First-principles data

CsCl-type MnRh, compare: elements / RPBE / volume in RPBE 14.38 Å³ per atom / formation energy in RPBE -0.248 eV per atom / largest moment on an atom in RPBE 3.65 μB [measured: volume = 14.10 Å³/atom (diffraction)]
Mg3Pd20P6 (Fm-3m, #225) / DFT (r2SCAN) / volume 15.0 Å³/atom
OsNb15N16 (Fmm2, #42) / DFT (r2SCAN) / formation energy -1.14 eV/atom
SrAl2O4 (strontium aluminate) (Cmcm, #63) / DFT (r2SCAN) / bulk modulus 181 GPa